Calculated properties

We ran MACE-MPA-0 (machine-learned potential) on monoclinic Pb$_{6}$S$_{5}$Se in No. 10 and found that its ΔH$_{f}$ is -0.5 eV atom⁻¹.
We ran r²SCAN+D3(BJ) on trigonal ordered PtTe$_{0.5}$S$_{1.5}$ in No. 164 and found that its ΔH$_{f}$ is -0.5 eV atom⁻¹.
We ran PBEsol+D3(BJ) on a neutral O monovacancy in gahnite (zinc aluminate) (28-atom cell, from the pure elements) (remark: doubtful: it includes the strain energy of another functional's geometry) and found that its defect formation enthalpy ΔH$_{f}$ is 6.3 eV.
When a free-standing 2D crystal of monoclinic SnZr$_{2}$HfSe$_{8}$ in No. 12 (1 layer) is calculated with LDA, the ionization energy is 5.9 eV.
When tetragonal NbTiN$_{2}$ in No. 141 is calculated with r2SCAN, the electronic density of states near the Fermi level (within about 0.4 eV) is 0.462 states/eV per atom.
When W3MoS3Se5 in P3m1 is calculated with PBE+D3(BJ), the unit-cell edge length a is 3.230 Å and the unit-cell parameter c is 25.08 Å.
When the rhombohedral Cd$_{2}$PCl(11$\bar{2}$0) surface in No. 160 (4.3 Å film) is calculated with revPBE+D3, the electron affinity χ is 3.5 eV.
When the (001) surface of ThB12 in Fm-3m (7.6 Å film) is calculated with r2SCAN, the E$_{vac}$ − E$_{F}$ is 5.0 eV.
When the orthorhombic MnNbP(010) surface in No. 62 (5.4 Å film) is calculated with LDA (remark: doubtful: it includes the strain energy of another functional's geometry), the surface energy is 3.3 J m-2.
When the (10$\bar{1}$1) surface plane of trigonal titanium dioxide (TiO$_{2}$) in No. 154 (3.9 Å film) is calculated with HSE06, the calculated minimum direct energy gap is 4.266 eV. Measurements on bulk TiO2 (anatase, I41/amd) find a smallest direct gap of 3.98 eV (experiment quoted from earlier work).
When the rutile manganese(II) fluoride(001) surface in No. 136 (5.0 Å film) is calculated with PBEsol+U (remark: not the ground state), the maximum local spin moment is 4.775 μ_B.
We ran LDA on Zn substituting for Al in Zr6AlSn in Pm-3 (1 in 4) (remark: doubtful: it includes the strain energy of another functional's geometry) and found that its substitution energy is 0.6 eV.
When the tetragonal W$_{4}$BO(100) surface in No. 119 (6.5 Å film) is calculated with RPBE, the electronic density of states near the Fermi level (within about 0.2 eV) is 0.454 states/eV per atom.
When InGaS2 in Pmn21 is calculated with PBEsol, the bulk elastic modulus is 35 GPa.
We ran PET-OMat-S (machine-learned potential) on tetragonal FeMnGe$_{4}$ in No. 97 and found that its Hill-averaged shear modulus G$_{H}$ is 69.82 GPa, its VRH Young's modulus is 171.5 GPa, its elastic constant C$_{11}$ is 217.1 GPa, its elastic constant C$_{12}$ is 34.26 GPa, its elastic constant C$_{13}$ is 51.66 GPa and its elastic constant C$_{33}$ is 239.9 GPa.
When a Ga substitutional on B in hexagonal rhenium diboride in No. 194 (1 in 16) is calculated with r2SCAN, the electronic density of states near the Fermi level (within about 0.4 eV) is 0.205 states/eV per atom.